Computed values

LaScAg2Cd2As4 (space group P3m1), on the lattice of LaScAg2Cd2P4 by GGA-PBEsol (remark: doubtful: the gap is so narrow that the bands may be inverted) -> hole conductivity effective mass (directional harmonic mean) 0.115 m0
Ni2GaS4 (nickel gallium sulfide) (space group Fd-3m, No. 227) by GGA-PBEsol -> bulk modulus B 107 GPa
MgAuAs (magnesium gold arsenide) (space group P6_3/mmc, No. 194) by GGA-PBEsol -> E_form -0.25 eV per atom
NiPtAu2Ag4 intermetallic (space group Pm, No. 6), (001) biaxial strain, ε = +1.5% by CHGNet 0.3.0 (machine-learned potential) -> strain energy 3.196 meV per atom, mean in-plane stress (negative in compression) 1.710 GPa
CsIO3 (space group R3m) by BLYP -> mean atomic volume 23.2 Å3/atom; vs expt.: volume = 20.37 Å³/atom (296 K, diffraction)
TaZnIn2 intermetallic (space group P4/mmm, No. 123) by BEEF-vdW -> E_form 0.31 eV per atom
tetragonal SrRuO3 (space group I4/mcm, No. 140), (100) biaxial strain, ε = -1.2% by GGA-PBEsol -> D(E) averaged from about 0.2 eV below to about 0.2 eV above EF 0.596 states/eV per atom, spin polarization P close to the Fermi level -17.93 %, largest local magnetic moment (spin contribution) 1.011 Bohr magnetons; vs expt.: unstrained SrRuO3 (perovskite, Pnma): ordered moment = 1.4 μB (for Ru, neutron diffraction)
As1 F6 Ir1 (space group R-3, No. 148) by SevenNet-0 (machine-learned potential) -> bulk modulus B 30 GPa